Simulation summary

formula, space group, system, method, remark, calculated bandgap [eV], observed
MoO₃-II, P2₁/m, -, optB88-vdW, -, 1.62, "MoO3 (α, orthorhombic): band gap 3.0 eV (bulk, approximate value)"
MgZn2S2Se, P3m1, "(11-20) surface, 4.0 Å film", HSE06@PBE, -, 3.79, -
zincblende GaP, F4̄3m, -, HSE06 hybrid DFT, -, 2.32, "band gap 2.25 eV (zincblende, indirect)"
Y₂C electride (112̄0), R3̄m, 5.3 Å thick layer, r2SCAN+rVV10, -, 0.00, "bulk Y2C (R-3m): band gap 0 eV (metallic, no gap)"
monoclinic manganese cobalt nickel phosphide (Mn₂CoNiP₂), P2₁/m, "(0 1 0)-oriented surface, 6.8 Å thick layer", DFT (PBEsol), -, 0.00, -
monoclinic Ga₁₀P₈SbAs, Pm, -, RPBE, -, 0.52, -
orthorhombic zirconium titanium platinum silicide (ZrTiPt₂Si₂), Pmn2₁, "(1 0 0)-oriented surface, 5.8 Å thick layer", DFT (PBE), -, 0.00, -
monoclinic Mg₂ClBr₃, P2/m, -, HSE06@PBE, -, 5.79, -
monoclinic CSi₂N₄ (0 1 0), P2₁/m, 4.1 Å thick layer, r2SCAN meta-GGA, -, 1.14, -
trigonal Pt₄SeS₇, P3m1, "freestanding sheet, number of layers: 2", HSE03, -, 1.09, -
monoclinic Cd₆SeTe₅, Cm, -, DFT (PBEsol), -, 0.51, -
trigonal Ga₂TeSe, P3m1, "freestanding sheet, 1 ML", PBE0@PBE, -, 2.60, "GaTe0.5Se0.5 (alloy, monoclinic, C2/m): band gap 1.8 eV (nanostructure, photoluminescence)"
Cd2STe, P3m1, -, HSE03, -, 0.69, -
rhombohedral K₂ClBr, R3̄m, -, HSE06 hybrid DFT, -, 5.69, -
monoclinic Bi₄AsTeSe₃Br, Cm, -, PBE+D3, doubtful: the gap is so narrow that the bands may be crossed or inverted, 0.12, -
rhombohedral tantalum niobium nitride (TaNb₂N₃), R32, -, WC, -, 0.00, -
tetragonal hafnium titanium oxide (HfTiO₄), I4₁md, "(1 1 0)-oriented surface, 9.4 Å thick layer", HSEsol, -, 4.57, "HfTiO4 (orthorhombic, Pbcn): optical gap 3.42 eV (nanostructure, nanocrystalline sputtered film, allowed indirect transition, optical transmission)"
rhombohedral sodium bismuth sulfide (NaBiS₂), R3̄m, -, HSE06 hybrid DFT, -, 2.16, "NaBiS2 (alloy, Fm-3m): band gap 1.4 eV (nanostructure, optical absorption)"
pyrite-type TiO₂, -, -, LAK, -, 1.99, TiO2 (TiO2(B)): band gap 3.0 eV (n-type)
trigonal YNaOS (112̄0), P3m1, 8.5 Å thick layer, DFT (PBE), -, 2.80, -
orthorhombic SiGe₃ (0 1 0), Imm2, "d_slab = 6.5 Å, hydrogen termination", HSE06 hybrid DFT, -, 1.58, -
monoclinic Ge₂Si₃, C2/m, -, PBE0@PBE, -, 1.61, -
Ge2SSe, Cm, "(010) surface, 3.8 Å film", GLLB-SC, -, 2.05, "bulk Ge2SSe (alloy, Pnma): band gap 1.28 eV (optical absorption)"
rhombohedral InGaPAs (112̄0), R3m, 6.2 Å thick layer, DFT (PBE), -, 0.55, -
hexagonal Fe₃Pt₃SbAs₂, P6̄2m, -, r2SCAN meta-GGA, -, 0.00, -
orthorhombic Ga₂NAs (1 0 0), Pmn2₁, 7.1 Å thick layer, r2SCAN meta-GGA, -, 1.57, -
wurtzite AlSb, -, -, LAK, -, 1.56, AlSb (F-43m): band gap 1.68 eV (27 K)
Mo2C, Pbcn, "(010) surface, 6.1 Å film", BLYP, -, 0.00, "bulk Mo2C (Pbcn): band gap 0 eV (a metal, no gap)"
monoclinic In₂Al₅AsSbP₅, Cm, -, HSE06@PBE, -, 1.56, -
monoclinic iron nickel silicide (FeNiSi₂), P2₁, -, DFT (PBEsol), -, 0.00, -
monoclinic InSb₃Se₃Te₃, Cm, "freestanding sheet, 1 ML", DFT-LDA, -, 0.45, -
tetragonal GaAlTeO₆ (1 0 0), P4̄2₁m, 4.6 Å thick layer, HSE06@PBE, -, 3.55, -